DFT results

Q: What does SevenNet-l3i5 (machine-learned potential) give for monoclinic cobalt monogermanide in C2/m?
A: The V/N is 13.4 Å3/atom.

Q: What does PBE give for SiO2 in Cc?
A: The V/N is 15.8 Å3/atom.
As measured, it has a volume of 14.74 Å³/atom (diffraction).

Q: What does PBE give for monoclinic MgZn3O4 in Pm?
A: The electron effective mass m* is 0.22 m_e.

Task: estimate the PBEsol result for Fe(Ni) in cubic perovskite potassium nickel trifluoride (site fraction 1/6) (remark: doubtful: the moment doesn't fit the electron count, so bands are partly filled on this k-mesh).
Answer: cell spin magnetic moment 2.427 μ_B and maximum local spin moment 3.670 μ_B